seifertite (SiO₂) (space group Pbcn)
functional: PBE+D3
remark: doubtful: it includes the strain energy of another functional's geometry
heat of formation: -2.61 eV/atom
observed: SiO2 (P3121): formation enthalpy -910.9 kJ/mol, or -3.147 eV/atom (298 K, Kubaschewski thermochemical tables)